Computed values

At the HSE06 level, Ru5Nb3B2 (#127) shows a density of states within about 0.4 eV of the Fermi energy of 0.145 states/eV per atom.
At the r2SCAN level, a (110) slab of Ti6C3O2 (#12) (t_film = 4.3 Å) shows an electron work function of 3.24 eV.
At the HSE06 level, a (101) slab of Ga2Co3Fe (#123) (t_film = 10.8 Å) shows a density of states within about 0.2 eV of the Fermi energy of 0.270 states/eV per atom, a spin polarisation in the vicinity of the Fermi level of 5.34 % and a largest on-site spin moment of 3.400 μB.
According to HSE06, a (001) slab of InPd2Sb (#14) (t_film = 15.4 Å) has an electron work function of 4.39 eV.
According to vdW-DF2, Ni14MnTa (#123) has a density of states within about 0.4 eV of the Fermi energy of 1.339 states/eV per atom, a spin polarisation in the vicinity of the Fermi level of -29.68 % and a largest on-site spin moment of 3.150 μB.
According to DD-PBE0, orthorhombic MgGeN2 (Pna21) has a computed width of the largest electronic gap close to E_F of 4.618 eV and a computed energy separation between the highest filled and lowest empty states of 4.618 eV. Experiment gives MgGeN2 (Pna21) a band gap of 4.28 eV (film, optical transmittance).
At the r2SCAN+D3(BJ)-ATM level, Cu substituting for Nb in δ′-NbN (P63/mmc) (1 in 18) shows a density of states within about 0.4 eV of the Fermi energy of 0.237 states/eV per atom.
At the LDA level, a (010) film of Y6N5F (about 10 Å thick ({110} on the underlying cubic axes), with In for the outermost Y) shows an electron work function of 4.66 eV.
According to Hartree-Fock, TiCuCsSe3 (#11) has a computed band-gap energy of 6.72 eV.
According to PET-OMAD-S (machine-learned potential), WTi2CaO8 (#12) (remark: doubtful: it relaxed to a cell whose proportions differ from the given one's by over 8%; without LO-TO splitting) has a highest-frequency Γ mode without LO–TO splitting of 863 cm-1.
At the HSE06 level, a fluorine atom occupying an oxygen lattice site in Pb2K2O3 (#199) (on 1 of 12 sublattice sites) (remark: doubtful: it includes the strain energy of another functional's geometry) shows a substitution energy E_sub of -0.65 eV.
According to r2SCAN+D3(BJ), a sheet of Pt2S3Se (C2/m) (1 layer) (remark: doubtful) has a harmonic mean of the directional hole effective masses of 0.718 m_0.
At the TM level, a neutral missing antimony atom (next to 1 Al and 3 Ga) in AlGa3InSb5 (#1) (30 atoms per supercell, pure elements as reference) (remark: doubtful: it includes the strain energy of another functional's geometry) shows a formation energy E_f of 3.01 eV.
According to SevenNet-l3i5 (machine-learned potential), SnSrBaO4 (#36) has a largest normal-mode wavenumber at the simulation cell's Brillouin-zone center of 675.2 cm-1 and a mixing energy relative to Sr2SnO4 and Ba2SnO4 in the Cmce structure of 18.38 meV atom⁻¹.
According to PBEsol, a neutral nickel-on-magnesium antisite in GaNiRuMg (#216) (32 atoms per supercell, pure elements as reference) (remark: doubtful) has a formation energy E_f of 0.31 eV.
At the r2SCAN+D3(BJ) level, a freestanding sheet of TaSn2TiS8 (#10) (2-layer-thick film) shows an average nearest-neighbour interatomic distance of 2.469 Å, a thickness between the outermost atoms of 8.790 Å and a mean spacing of neighbouring layers of 5.833 Å.